First-principles data

Q: What does PBEsol give for AlIn3P3Sb [Pm, No. 6]?
A: The theoretical band gap is 0.18 eV.

Task: estimate the HSE06 result for CdMg2Se3 [Immm, No. 71].
Answer: theoretical band gap 1.52 eV

Q: What does HSE06 give for RhAl [P4mm, No. 99]?
A: The theoretical band gap is 0.00 eV.

Task: estimate the HLE17 result for Ga7P2As3Sb2 [R3m, No. 160] (fixed In7P2As3Sb2 cell).
Answer: theoretical band gap 0.00 eV

Task: estimate the HSE06 result for Li2InGaS4 [I-4] (at 8 GPa).
Answer: theoretical band gap 4.13 eV

Task: estimate the vdW-DF-cx result for Hf3Zr3Rh4Cu2 [I4/mmm, No. 139].
Answer: theoretical band gap 0.00 eV

Task: estimate the HSE06 result for eitelite Na2MgC2O6.
Answer: theoretical band gap 6.52 eV

Task: estimate the HSE06 result for AlB4N4P [R3m, No. 160] (shear strain of +1.2% between the [11-20] and [1-100] directions) (remark: doubtful).
Answer: theoretical band gap 0.39 eV

Q: What does HSE06 give for VNb3 [P4/mmm, No. 123]?
A: The theoretical band gap is 0.00 eV.

Q: What does PBE0 give for Hf2SnSe6 [P-3m1, No. 164]?
A: The theoretical band gap is 1.73 eV.

Q: What does HSEsol give for ceria (CeO2) [Fm-3m] (-2.4% biaxial strain in the (001) plane)?
A: The theoretical band gap is 3.66 eV.
As measured, unstrained CeO2 (fluorite, Fm-3m) has a band gap of 3.2 eV (single crystal, UV-visible absorption).

Task: estimate the HSE06 result for Ba2CuO3 [Immm, No. 71] (under uniaxial strain of -0.5% in the [001] direction).
Answer: theoretical band gap 0.00 eV

Q: What does HSEsol give for InAl3N2As2 [Cm]?
A: The theoretical band gap is 0.00 eV.

Task: estimate the HSE06 result for RbClF2 [R-3m, No. 166] (fixed CsClF2 cell).
Answer: theoretical band gap 5.38 eV

Q: What does HSE06 give for Cd2Ge2AsP3 [C2, No. 5] (under uniaxial strain of -1% in the [100] direction)?
A: The theoretical band gap is 1.36 eV.

Q: What does HSE06 give for Zn2SnSiO6 [R3]?
A: The theoretical band gap is 4.04 eV.

Q: What does r2SCAN+D4 give for LuOI [P4/nmm, No. 129]?
A: The theoretical band gap is 3.70 eV.

Q: What does r2SCAN give for TaNiGe2 [P4/mmm]?
A: The theoretical band gap is 0.00 eV.

Task: estimate the rMS-RPBEl result for VReS3Te [P3m1, No. 156].
Answer: theoretical band gap 0.00 eV

Task: estimate the HSE06 result for NaLi2BiBr6 [R-3] (+2.25% biaxial strain in the (0001) plane).
Answer: theoretical band gap 4.19 eV

Task: estimate the HSE06 result for Al4P3As [I-42m, No. 121] (under uniaxial strain of +1.2% in the [001] direction).
Answer: theoretical band gap 2.06 eV

Q: What does HSE12s give for WAlS4 [C2/m, No. 12]?
A: The theoretical band gap is 0.55 eV.

Q: What does r2SCAN give for CsKCl2 [R-3m, No. 166]?
A: The theoretical band gap is 3.87 eV.

Q: What does HSE06 give for PdTl2F6 [Fm-3m, No. 225] (under uniaxial strain of -2.25% in the [110] direction)?
A: The theoretical band gap is 3.02 eV.

Task: estimate the MS1 result for HfW2Si6 [C222, No. 21].
Answer: theoretical band gap 0.00 eV

Q: What does SCAN+rVV10 give for CdCu4 [I4/m, No. 87]?
A: The theoretical band gap is 0.00 eV.

Task: estimate the r2SCAN result for TiSiC2 [P-4m2, No. 115] (-1.5% uniaxial deformation along [110], cell otherwise fixed).
Answer: theoretical band gap 0.78 eV

Q: What does r2SCAN+rVV10 give for Ga2S2BrI [Pmm2, No. 25]?
A: The theoretical band gap is 1.16 eV.

Task: estimate the AM05 result for ZnO [P3m1, No. 156].
Answer: theoretical band gap 0.77 eV
Measurements on ZnO (P63mc) find a band gap of 3.44 eV (0 K).

Task: estimate the v2-sregTM result for Ta2W2Mo [I4mm, No. 107].
Answer: theoretical band gap 0.00 eV

Q: What does HSE06@PBE give for CaMg2Sb2 [P-3m1, No. 164] ((0001) biaxial strain, ε_∥ = +3%, ε_⊥ = 0)?
A: The theoretical band gap is 1.16 eV.

Q: What does HSE12+SOC give for SrInAgSe3 [Cmcm, No. 63]?
A: The theoretical band gap is 1.02 eV.